Computed values

cristobalite-type boron arsenate in I-4, tetragonal (at 3 GPa) was studied in DFT (r2SCAN), where its cell volume per atom equals 10.9 A^3/atom. Experimentally, BAsO4 (I-4) at ambient pressure has a volume of 11.26 Å³/atom (diffraction). β-brass (CuZn) in Pm-3m was studied in rVV10, where its cell volume per atom equals 13.3 A^3/atom. Experimentally, CuZn (Pm-3m) has a volume of 12.77 Å³/atom (diffraction). Within DFT (r2SCAN), TiAgAl2 in P-6m2 is found to have a cell volume per atom of 16.3 A^3/atom. rock-salt SnTe in Fm-3m was studied in DFT (LDA), where its cell volume per atom equals 30.0 A^3/atom. In the lab, it shows a volume of 31.45 Å³/atom (diffraction). CaSn2Ge2 in P-3m1 was studied in DFT (r2SCAN), where its cell volume per atom equals 26.3 A^3/atom. Within MACE-MPA-0+D3(BJ) (machine-learned potential), 2H-SnS2 in P-3m1 is found to have a cell volume per atom of 22.2 A^3/atom. cubic barium fluoride in Fm-3m, cubic (-3% biaxial strain in the (111) plane) was studied in PET-OMat-S (machine-learned potential), where its cell volume per atom equals 20.0 A^3/atom. As measured, unstrained BaF2 (Fm-3m) has a volume of 19.86 Å³/atom (diffraction). Within PET-OMAD-S (machine-learned potential), Ag3 Li2 Mg1 in P-3m1, trigonal is found to have a cell volume per atom of 16.0 A^3/atom.